Calculated properties

PtNiCu6 (C2/m), (010) surface, 3.6 Å film; r2SCAN; theoretical electronic band gap: 0.00 eV
Ba<sub>2</sub>N(11-20) (R-3m, rhombohedral), d<sub>slab</sub> = 7.9 Å; PBEsol; theoretical electronic band gap: 0.00 eV [experimental value: bulk Ba2N (R-3m): band gap = 0 eV (metallic, no gap)]
Co<sub>3</sub>NiCu<sub>3</sub>(11-20) (R3m, rhombohedral), d<sub>slab</sub> = 3.7 Å; PBEsol; theoretical electronic band gap: 0.00 eV
Ti<sub>5</sub>SiCN<sub>3</sub> (Imm2, orthorhombic); LDA; theoretical electronic band gap: 0.00 eV
Mg2Cd3SeSTe3 (No. 20); PBEsol; theoretical electronic band gap: 1.15 eV
BaSc<sub>4</sub>Al<sub>5</sub>(101) (P4/mmm, tetragonal), d<sub>slab</sub> = 13.6 Å; r2SCAN+rVV10; theoretical electronic band gap: 0.00 eV
KNa2P, (110) film, about 8 Å thick (on the ordered crystal's own axes); HSE12; theoretical electronic band gap: 0.80 eV
SrAu6Si (R-3m); BEEF-vdW; theoretical electronic band gap: 0.00 eV
Y<sub>2</sub>ZrIr<sub>3</sub> (P6<sub>3</sub>/mmc, hexagonal); HSEsol; theoretical electronic band gap: 0.00 eV
CuZnBi (Cmcm), sheet, 2 layers; HSE03; theoretical electronic band gap: 0.00 eV
Bi<sub>2</sub>Te<sub>2</sub>Se(100) (P2<sub>1</sub>/m, monoclinic), d<sub>slab</sub> = 12.3 Å; LAK; theoretical electronic band gap: 0.68 eV [experimental value: bulk Bi2Te2Se (R-3m): band gap = 0.3 eV]
V<sub>2</sub>Rh<sub>3</sub>(010) (Immm, orthorhombic), d<sub>slab</sub> = 3.6 Å; HISS; theoretical electronic band gap: 0.00 eV
Mg<sub>2</sub>Ge<sub>2</sub>PSb<sub>3</sub> (C2, monoclinic); PBEsol+D3; theoretical electronic band gap: 0.50 eV
Rb<sub>2</sub>LiRhH<sub>6</sub>(11-20) (P-3m1, trigonal), d<sub>slab</sub> = 8.9 Å; HSE06; theoretical electronic band gap: 3.51 eV
Mg2Cr2O7 (C2/m), (110) surface, 14.8 Å film; r2SCAN+rVV10; theoretical electronic band gap: 0.49 eV
ZnCuCr<sub>4</sub>Se<sub>8</sub> (F-43m, cubic); LDA; theoretical electronic band gap: 0.00 eV